Computed values

Task: estimate the Boltzmann equation in r²SCAN+rVV10 result for Gd<sub>4</sub>Te<sub>7</sub> in P2 (temperature: 300) (remark: without scattering by spins).
Answer: isotropically averaged lattice contribution to the thermal conductivity at 300 K (vdW-corrected r2SCAN) 1.41 W/(m K), lowest principal lattice thermal conductivity at 300 K from the phonon Boltzmann equation with r2SCAN force constants 1.11 W/(m K) and lattice thermal conductivity anisotropy ratio κ<sub>max</sub>/κ<sub>min</sub> at 300 K (BTE, r2SCAN) 1.70

Q: What does Boltzmann equation in r²SCAN+rVV10 give for ZnBe2Te3 in Imm2 (temperature: 300)?
A: The isotropically averaged lattice contribution to the thermal conductivity at 300 K (vdW-corrected r2SCAN) is 21.12 W/(m K), the lowest principal lattice thermal conductivity at 300 K from the phonon Boltzmann equation with r2SCAN force constants is 18.83 W/(m K), the lattice thermal conductivity anisotropy ratio κ<sub>max</sub>/κ<sub>min</sub> at 300 K (BTE, r2SCAN) is 1.32, the average relative linewidth ⟨Γ/ω⟩ at 300 K from the r2SCAN phonon Boltzmann equation is 0.51 % and the wave-like tunneling fraction of the lattice thermal conductivity at 300 K from the Boltzmann transport equation with r2SCAN is 0.29 %.

Q: What does Boltzmann equation in r²SCAN+rVV10 give for chalcopyrite cadmium germanium arsenide (temperature: 300)?
A: The isotropically averaged lattice contribution to the thermal conductivity at 300 K (vdW-corrected r2SCAN) is 7 W/(m K), the lowest principal lattice thermal conductivity at 300 K from the phonon Boltzmann equation with r2SCAN force constants is 7.03 W/(m K), the lattice thermal conductivity anisotropy ratio κ<sub>max</sub>/κ<sub>min</sub> at 300 K (BTE, r2SCAN) is 1.01, the average relative linewidth ⟨Γ/ω⟩ at 300 K from the r2SCAN phonon Boltzmann equation is 1.30 % and the wave-like tunneling fraction of the lattice thermal conductivity at 300 K from the Boltzmann transport equation with r2SCAN is 2.00 %.
In the lab, it shows a thermal conductivity of 4.8 W/(m K).

Q: What does Boltzmann equation in r²SCAN+rVV10 give for AgMgGaTe<sub>3</sub> in C222<sub>1</sub> (temperature: 300)?
A: The isotropically averaged lattice contribution to the thermal conductivity at 300 K (vdW-corrected r2SCAN) is 1.72 W/(m K), the lowest principal lattice thermal conductivity at 300 K from the phonon Boltzmann equation with r2SCAN force constants is 1.38 W/(m K), the lattice thermal conductivity anisotropy ratio κ<sub>max</sub>/κ<sub>min</sub> at 300 K (BTE, r2SCAN) is 1.41, the average relative linewidth ⟨Γ/ω⟩ at 300 K from the r2SCAN phonon Boltzmann equation is 2.42 % and the wave-like tunneling fraction of the lattice thermal conductivity at 300 K from the Boltzmann transport equation with r2SCAN is 5.42 %.

Task: estimate the Boltzmann equation in r²SCAN+rVV10 result for copper indium telluride (CuInTe<sub>2</sub>) in I-42d (temperature: 300).
Answer: isotropically averaged lattice contribution to the thermal conductivity at 300 K (vdW-corrected r2SCAN) 8.17 W/(m K), lowest principal lattice thermal conductivity at 300 K from the phonon Boltzmann equation with r2SCAN force constants 8.08 W/(m K), lattice thermal conductivity anisotropy ratio κ<sub>max</sub>/κ<sub>min</sub> at 300 K (BTE, r2SCAN) 1.02, average relative linewidth ⟨Γ/ω⟩ at 300 K from the r2SCAN phonon Boltzmann equation 1.40 % and wave-like tunneling fraction of the lattice thermal conductivity at 300 K from the Boltzmann transport equation with r2SCAN 2.00 %
In the lab, CuInTe2 (I-42d) shows a thermal conductivity of 4.4 W/(m K) (polycrystal, 98% dense, 300 K, absolute steady-state method).

Task: estimate the Boltzmann equation in r²SCAN+rVV10 result for Mg<sub>4</sub>ZnSe<sub>5</sub> in Cmc2<sub>1</sub> (temperature: 300).
Answer: isotropically averaged lattice contribution to the thermal conductivity at 300 K (vdW-corrected r2SCAN) 11.5 W/(m K), lowest principal lattice thermal conductivity at 300 K from the phonon Boltzmann equation with r2SCAN force constants 10.04 W/(m K), lattice thermal conductivity anisotropy ratio κ<sub>max</sub>/κ<sub>min</sub> at 300 K (BTE, r2SCAN) 1.32, average relative linewidth ⟨Γ/ω⟩ at 300 K from the r2SCAN phonon Boltzmann equation 0.83 % and wave-like tunneling fraction of the lattice thermal conductivity at 300 K from the Boltzmann transport equation with r2SCAN 2.15 %

Q: What does Boltzmann equation in r²SCAN+rVV10 give for monoclinic MnSb<sub>2</sub>S<sub>4</sub> (remark: without scattering by spins)?
A: The isotropically averaged lattice contribution to the thermal conductivity at 300 K (vdW-corrected r2SCAN) is 1.97 W/(m K).

Q: What does Boltzmann equation in r²SCAN+rVV10 give for CdGaSbTe in R3m (temperature: 300)?
A: The isotropically averaged lattice contribution to the thermal conductivity at 300 K (vdW-corrected r2SCAN) is 6.99 W/(m K), the lowest principal lattice thermal conductivity at 300 K from the phonon Boltzmann equation with r2SCAN force constants is 6.08 W/(m K), the lattice thermal conductivity anisotropy ratio κ<sub>max</sub>/κ<sub>min</sub> at 300 K (BTE, r2SCAN) is 1.22, the average relative linewidth ⟨Γ/ω⟩ at 300 K from the r2SCAN phonon Boltzmann equation is 1.27 % and the wave-like tunneling fraction of the lattice thermal conductivity at 300 K from the Boltzmann transport equation with r2SCAN is 0.66 %.

Q: What does Boltzmann equation in r²SCAN+rVV10 give for magnesium thiogallate (MgGa<sub>2</sub>S<sub>4</sub>) in I-4 (temperature: 300)?
A: The isotropically averaged lattice contribution to the thermal conductivity at 300 K (vdW-corrected r2SCAN) is 10.17 W/(m K), the lowest principal lattice thermal conductivity at 300 K from the phonon Boltzmann equation with r2SCAN force constants is 8.76 W/(m K), the lattice thermal conductivity anisotropy ratio κ<sub>max</sub>/κ<sub>min</sub> at 300 K (BTE, r2SCAN) is 1.48, the average relative linewidth ⟨Γ/ω⟩ at 300 K from the r2SCAN phonon Boltzmann equation is 0.80 % and the wave-like tunneling fraction of the lattice thermal conductivity at 300 K from the Boltzmann transport equation with r2SCAN is 1.00 %.

Q: What does Boltzmann equation in r²SCAN+rVV10 give for Zn<sub>3</sub>BeTe<sub>4</sub> in I-42m (temperature: 300)?
A: The isotropically averaged lattice contribution to the thermal conductivity at 300 K (vdW-corrected r2SCAN) is 16.0 W/(m K), the lowest principal lattice thermal conductivity at 300 K from the phonon Boltzmann equation with r2SCAN force constants is 15.27 W/(m K), the lattice thermal conductivity anisotropy ratio κ<sub>max</sub>/κ<sub>min</sub> at 300 K (BTE, r2SCAN) is 1.07, the average relative linewidth ⟨Γ/ω⟩ at 300 K from the r2SCAN phonon Boltzmann equation is 0.69 % and the wave-like tunneling fraction of the lattice thermal conductivity at 300 K from the Boltzmann transport equation with r2SCAN is 0.56 %.

Task: estimate the Boltzmann equation in r²SCAN+D4 result for germanium selenide (GeSe) in Cmcm (remark: without scattering by electrons).
Answer: isotropically averaged lattice contribution to the thermal conductivity at 300 K (vdW-corrected r2SCAN) 5.5 W/(m K), lowest principal lattice thermal conductivity at 300 K from the phonon Boltzmann equation with r2SCAN force constants 0.79 W/(m K) and lattice thermal conductivity anisotropy ratio κ<sub>max</sub>/κ<sub>min</sub> at 300 K (BTE, r2SCAN) 11.56
Measurements on GeSe (Pnma) find a thermal conductivity of 2.5 W/(m K) (300 K).

Q: What does Boltzmann equation in r²SCAN+rVV10 give for CuHg<sub>2</sub>GaSe<sub>4</sub> in I-4 (temperature: 300) (remark: without scattering by electrons)?
A: The isotropically averaged lattice contribution to the thermal conductivity at 300 K (vdW-corrected r2SCAN) is 0.76 W/(m K), the lowest principal lattice thermal conductivity at 300 K from the phonon Boltzmann equation with r2SCAN force constants is 0.75 W/(m K) and the lattice thermal conductivity anisotropy ratio κ<sub>max</sub>/κ<sub>min</sub> at 300 K (BTE, r2SCAN) is 1.06.

Task: estimate the Boltzmann equation in r²SCAN+rVV10 result for Tm<sub>2</sub>C<sub>2</sub>Te in C2/m (temperature: 300) (remark: without scattering by electrons; metallic, and in good metals electrons carry most of the heat; the lattice part leaves out scattering by electrons, so may be too high).
Answer: isotropically averaged lattice contribution to the thermal conductivity at 300 K (vdW-corrected r2SCAN) 7.6 W/(m K), lowest principal lattice thermal conductivity at 300 K from the phonon Boltzmann equation with r2SCAN force constants 6.96 W/(m K) and lattice thermal conductivity anisotropy ratio κ<sub>max</sub>/κ<sub>min</sub> at 300 K (BTE, r2SCAN) 1.19

Task: estimate the Boltzmann equation in r²SCAN+rVV10 result for Cd3TeSe2 in Cc (temperature: 300).
Answer: isotropically averaged lattice contribution to the thermal conductivity at 300 K (vdW-corrected r2SCAN) 3.19 W/(m K), lowest principal lattice thermal conductivity at 300 K from the phonon Boltzmann equation with r2SCAN force constants 3.05 W/(m K), lattice thermal conductivity anisotropy ratio κ<sub>max</sub>/κ<sub>min</sub> at 300 K (BTE, r2SCAN) 1.09, average relative linewidth ⟨Γ/ω⟩ at 300 K from the r2SCAN phonon Boltzmann equation 3.16 % and wave-like tunneling fraction of the lattice thermal conductivity at 300 K from the Boltzmann transport equation with r2SCAN 4.95 %

Task: estimate the Boltzmann equation in r²SCAN+rVV10 result for Sc<sub>3</sub>SbTe<sub>3</sub> in Pm-3m (temperature: 300) (remark: without scattering by electrons; metallic, and in good metals electrons carry most of the heat; the lattice part leaves out scattering by electrons, so may be too high).
Answer: isotropically averaged lattice contribution to the thermal conductivity at 300 K (vdW-corrected r2SCAN) 8 W/(m K), lowest principal lattice thermal conductivity at 300 K from the phonon Boltzmann equation with r2SCAN force constants 8.00 W/(m K) and lattice thermal conductivity anisotropy ratio κ<sub>max</sub>/κ<sub>min</sub> at 300 K (BTE, r2SCAN) 1.00

Q: What does Boltzmann equation in r²SCAN+rVV10 give for ZnBeTe<sub>2</sub> in I-42d (temperature: 300)?
A: The isotropically averaged lattice contribution to the thermal conductivity at 300 K (vdW-corrected r2SCAN) is 16.8 W/(m K), the lowest principal lattice thermal conductivity at 300 K from the phonon Boltzmann equation with r2SCAN force constants is 15.90 W/(m K), the lattice thermal conductivity anisotropy ratio κ<sub>max</sub>/κ<sub>min</sub> at 300 K (BTE, r2SCAN) is 1.08, the average relative linewidth ⟨Γ/ω⟩ at 300 K from the r2SCAN phonon Boltzmann equation is 0.50 % and the wave-like tunneling fraction of the lattice thermal conductivity at 300 K from the Boltzmann transport equation with r2SCAN is 0.86 %.

Q: What does Boltzmann equation in r²SCAN+rVV10 give for CdZn<sub>2</sub>Se<sub>3</sub> in Imm2 (temperature: 300)?
A: The isotropically averaged lattice contribution to the thermal conductivity at 300 K (vdW-corrected r2SCAN) is 7.23 W/(m K), the lowest principal lattice thermal conductivity at 300 K from the phonon Boltzmann equation with r2SCAN force constants is 6.78 W/(m K), the lattice thermal conductivity anisotropy ratio κ<sub>max</sub>/κ<sub>min</sub> at 300 K (BTE, r2SCAN) is 1.18, the average relative linewidth ⟨Γ/ω⟩ at 300 K from the r2SCAN phonon Boltzmann equation is 1.61 % and the wave-like tunneling fraction of the lattice thermal conductivity at 300 K from the Boltzmann transport equation with r2SCAN is 1.43 %.

Task: estimate the Boltzmann equation in r²SCAN+rVV10 result for MgZn<sub>2</sub>As<sub>2</sub> in P-3m1 (temperature: 300).
Answer: isotropically averaged lattice contribution to the thermal conductivity at 300 K (vdW-corrected r2SCAN) 2.83 W/(m K), lowest principal lattice thermal conductivity at 300 K from the phonon Boltzmann equation with r2SCAN force constants 2.11 W/(m K), lattice thermal conductivity anisotropy ratio κ<sub>max</sub>/κ<sub>min</sub> at 300 K (BTE, r2SCAN) 1.51, average relative linewidth ⟨Γ/ω⟩ at 300 K from the r2SCAN phonon Boltzmann equation 5.14 % and wave-like tunneling fraction of the lattice thermal conductivity at 300 K from the Boltzmann transport equation with r2SCAN 9.94 %

Q: What does Boltzmann equation in r²SCAN+rVV10 give for MgBe<sub>2</sub>Te<sub>3</sub> in Cc (temperature: 300)?
A: The isotropically averaged lattice contribution to the thermal conductivity at 300 K (vdW-corrected r2SCAN) is 15.4 W/(m K), the lowest principal lattice thermal conductivity at 300 K from the phonon Boltzmann equation with r2SCAN force constants is 14.81 W/(m K), the lattice thermal conductivity anisotropy ratio κ<sub>max</sub>/κ<sub>min</sub> at 300 K (BTE, r2SCAN) is 1.08, the average relative linewidth ⟨Γ/ω⟩ at 300 K from the r2SCAN phonon Boltzmann equation is 0.53 % and the wave-like tunneling fraction of the lattice thermal conductivity at 300 K from the Boltzmann transport equation with r2SCAN is 0.80 %.